formula; symmetry; system; theory; atomic volume [Å3/atom]; measured
rhombohedral ordered In0.5Ga2.5BP4; R3m; -; DFT-PBEsol; 18.5; -
orthorhombic Ba2S3Zn; Pnma; biaxial ε_∥ = +0.8%, (001) plane; DFT-PBEsol; 26.0; unstrained Ba2S3Zn (Pnma): volume 26.74 Å³/atom (diffraction)